First-principles data

At the GGA-PBEsol level, tetragonal ordered InAs$_{0.8}$Sb$_{0.2}$ (I$\bar{4}$m2, no. 119) shows a lowest optical phonon frequency at Γ (imaginary shown as negative) of 34.75 cm⁻¹.
Experiment gives CuInTe2 (I-42d) a band gap of 1.06 eV. According to HSE, CuAu-ordered copper indium telluride (P$\bar{4}$m2, no. 115) has a calculated minimum direct energy gap of 0.826 eV.
According to PET-OMAD-S (machine-learned potential), tetragonal Al$_{2}$GaInSb$_{4}$ (P$\bar{4}$m2, no. 115) has an atomic volume of 30.3 A^3/atom.
At the GGA-PBEsol level, trigonal F$_{6}$LaPbRb (P3, no. 143) shows a Debye characteristic temperature from elastic data of 257.0 K.
At the GGA-PBEsol level, tetragonal ordered Cd$_{0.5}$Hg$_{0.5}$Te (I$\bar{4}$2d, no. 122) (remark: doubtful: two programs disagree under PBEsol) shows an average κ$_{L}$ at 300 K of 1.783 W/m-K, a κ$_{L}$ perpendicular to c at 300 K of 1.831 W/m-K and a lattice thermal conductivity (κ$_{xx}$ + κ$_{yy}$ + κ$_{zz}$)/3 at 300 K with one isotope per element of 1.789 W/m-K.
According to TASK, orthorhombic InN$_{4}$Sc$_{2}$Y (Cmmm, no. 65) has a m$_{e}$* of 0.38 mₑ.
At the r²SCAN level, rhombohedral calcium hexafluoroplumbate (R$\bar{3}$, no. 148) shows an atomic volume of 12.5 A^3/atom.
According to MACE-MPA-0 (machine-learned potential), orthorhombic AlAuBa$_{2}$ (Amm2, no. 38) has a formation energy per atom of -0.42 eV/atom.